WC gives orthorhombic AlW (Cmcm, No. 63) a calculated bandgap energy of 0.00 eV.
DFT (LDA) predicts that KTlI2 (P-3m1) has a lowest Γ-point phonon frequency excluding acoustic modes (imaginary reported as negative) of 47.31 cm⁻¹.
PW91 predicts that tetragonal ordered GaP₀.₅As₀.₅ (P-4m2, No. 115) has a harmonic average of the effective mass of holes over crystal directions of 0.110 m0.
DFT-r2SCAN predicts that orthorhombic NbTiO₄ (Cmmm, No. 65) has a DOS near EF (about ±0.2 eV) of 0.579 states/eV per atom.
DFT (LDA) predicts that cubic PtNi (Pm-3m, No. 221) has a ρ_calc of 16.86 g cm⁻³, an average nearest-neighbor distance of 2.532 Å, an a-axis lattice constant of 2.924 Å and a shortest interatomic distance involving Pt of 2.532 Å.
MACE-MPA-0 (machine-learned potential) predicts that cooperite (PtS) has a volume per atom of 19.1 Å³ per atom. As measured, it has a volume of 18.36 Å³/atom (diffraction).
DFT-r2SCAN predicts that orthorhombic Zr₂SnSr₃O₉ (Cmmm, No. 65) (pressure: 12 GPa) has an electron band mass of 0.83 m0.
RPBE gives tetragonal YScN₂ (P4/mmm, No. 123) a bulk modulus of 166 GPa.
DFT-PBEsol gives cubic AlCu (Pm-3m, No. 221) (lattice parameters set to RhAl values) a DOS near EF (about ±0.2 eV) of 0.332 states/eV per atom, an average band velocity magnitude at EF of 8.872 10⁵ m/s, an elastic modulus C11 of 111.5 GPa, an elastic modulus C12 of 123.2 GPa and an elastic modulus C44 of 47.86 GPa.
DFT-PBE predicts that CuNiSe2 (P3m1) has a DOS near EF (about ±0.2 eV) of 0.990 states/eV per atom and an average band velocity magnitude at EF of 3.654 10⁵ m/s.
DFT (LDA) gives trigonal ordered W₀.₅Mo₀.₅S₀.₅Te₁.₅ (P3m1, No. 156) (uniaxial [1-100] strain of -2.4%) a calculated smallest valence-to-conduction band gap at the same k-point of 0.402 eV.
DFT-PBE predicts that beta-quartz SiO₂ has an electron band mass of 0.51 m0. In experiments on SiO2 (amorphous), the electron mass is 0.5 m_e (film, tunnelling effective mass, thermally grown thin oxide, Fowler-Nordheim tunnelling).
DFT-PBE gives a two-dimensional (2D) nanosheet of PbSe (in-plane strain: +2%, biaxial) a calculated smallest valence-to-conduction band gap at the same k-point of 1.331 eV.
DFT-PBEsol predicts that a two-dimensional (2D) nanosheet of ordered FeS₀.₅Te₀.₅ (in-plane uniaxial ε = +1.2%, ⊥ shortest lattice translation) (remark: doubtful) has an E_vac − EF of 4.33 eV.
DFT-PBE gives monoclinic NiPtGeSi (Pm, No. 6) (biaxial ε∥ = +2%, (010) plane) a volume per atom of 14.8 Å³ per atom.
PBEsol+U gives hexagonal ordered Ba₀.₅Sr₀.₅MnO₃ (P-6m2, No. 187) (moments aligned ferromagnetically) a max. atomic spin moment ms of 2.660 μB.
DFT-PBE gives monoclinic HfO₂ a ρ_calc of 9.984 g cm⁻³, an average nearest-neighbor distance of 2.080 Å, an a-axis lattice constant of 5.141 Å, a b of 5.190 Å, a lattice parameter c of 5.325 Å and a β angle of the conventional unit cell of 99.69 degrees. Measurements on it find a density of 10.108 g/cm³ (monoclinic, baddeleyite type, 298 K, X-ray density) and a = 5.117, b = 5.175, c = 5.291 Å (on the paper's own axes).
PET-OMat-S (machine-learned potential) predicts that hexagonal Fe₆NbGe₆ (P6/mmm, No. 191) (+4.5% [1-100]/[0001] shear strain) has a strain energy Es of 5.944 meV/atom and a shear component of the stress tensor of 3.078 GPa.
DFT-PBE predicts that rhombohedral InAgTe₂ (R3m, No. 160) (biaxial ε∥ = -0.8%, (11-20) plane) has a strain along the (11-20) plane normal of 0.848 %.
DFT-PBEsol gives tetragonal Zn₄YLiGe₄ (P4mm, No. 99) an enthalpy of formation of -0.23 eV per atom.
DFT-PBEsol predicts that InTi₂C MAX phase (pressure: 9 GPa) has a volume per atom of 13.9 Å³ per atom.
PBE+U predicts that monoclinic VAg₃O₄ (C2/c, No. 15) has a magnetic moment per atom of 0.00 Bohr magnetons per atom.
DFT-PBE predicts that rhombohedral BiNaS₂ (R-3m, No. 166) has a volume per atom of 24.4 Å³ per atom.
DFT-HSE06 gives a sheet of GaTeCl a calculated smallest valence-to-conduction band gap at the same k-point of 3.400 eV.
DFT-PBEsol gives cubic ZrSrO₃ (Pm-3m, No. 221) an enthalpy of formation of -3.33 eV per atom. When ZrSrO3 (Pnma) is measured, the formation enthalpy is -1767.3 kJ/mol (298 K).
PET-OMat-S+D3(BJ) (machine-learned potential) gives orthorhombic ordered Sc₀.₈In₀.₂N (Immm, No. 71) (biaxial ε∥ = -0.75%, (100) plane) a strain energy Es of 1.891 meV/atom and a mean in-plane stress (negative in compression) of -3.466 GPa.
DFT-r2SCAN predicts that Sr2Mn2ZnPb3 (I4mm) has a density of states at the Fermi level of 0.612 states/eV per atom, a near-EF spin polarization of -21.62 % and a max. atomic spin moment ms of 3.804 μB.
DFT-PBE predicts that SnGe3 (Cmcm) has an a-axis lattice constant of 8.470 Å, a b of 11.97 Å, a lattice parameter c of 4.243 Å, a ρ_calc of 5.198 g cm⁻³ and an average nearest-neighbor distance of 2.537 Å.
r²SCAN+rVV10 gives trigonal Sc₄In₂N₃Sb₃ (P3m1, No. 156) (lattice parameters set to In₂Al₄N₃Sb₃ values) an average nearest-neighbor distance of 2.295 Å and a mean distance between the Sc site and its first-shell neighbors of 2.615 Å.
DFT-r2SCAN predicts that monoclinic ordered Sn₀.₂₅Ge₀.₂₅Si₀.₅O₂ (C2, No. 5) (biaxial ε∥ = +1%, (010) plane) has a volume per atom of 15.3 Å³ per atom.
DFT-PBEsol predicts that hexagonal MoN (P6₃/mmc, No. 194) (biaxial ε∥ = -2.4%, (0001) plane) has a volume per atom of 9.5 Å³ per atom. In the lab, unstrained MoN (P63mc) shows a volume of 10.01 Å³/atom (diffraction).
DFT-PBE predicts that a two-dimensional (2D) nanosheet of AuC₁₂ (remark: doubtful) has an E_vac − EF of 4.52 eV.